DFT results

* YNiSb (F-43m): PBEsol V/N 20.6 Å3/atom [experiment: volume 20.96 Å³/atom (diffraction)]
* hexagonal LiHgC12 (P6/mmm): r2SCAN (remark: doubtful: it relaxed to a cell whose proportions differ from the given one's by over 8%) V/N 12.0 Å3/atom
* orthorhombic TaWAs2 (Pmm2): r2SCAN V/N 16.7 Å3/atom
* monoclinic WMo2AlN4 (Cm), +0.75% biaxial strain in the (001) plane: PBE V/N 12.7 Å3/atom
* Au3CuSn2 (Immm): PBE (remark: doubtful: it relaxed to a cell whose proportions differ from the given one's by over 8%) V/N 20.2 Å3/atom
* La3GaN4 (Pm-3m): MACE-MPA-0 (machine-learned potential) V/N 17.2 Å3/atom
* orthorhombic GeSi2 (Imma): PBEsol V/N 20.9 Å3/atom
* monoclinic WMo2N3 (C2/m), +1% biaxial strain in the (001) plane: PBEsol V/N 10.0 Å3/atom
* rhombohedral ordered Mg0.5Zn0.5O (R-3m), -1% uniaxial strain along [0001]: rigid-ion Morse (force field) V/N 9.2 Å3/atom
* hexagonal HfMoCN (P-6): PW91 V/N 12.1 Å3/atom
* wurtzite ZnTe (P63mc): LDA V/N 27.3 Å3/atom [experiment: volume 27.59 Å³/atom (diffraction)]
* orthorhombic InGaAlN3 (Imm2): PBE V/N 10.5 Å3/atom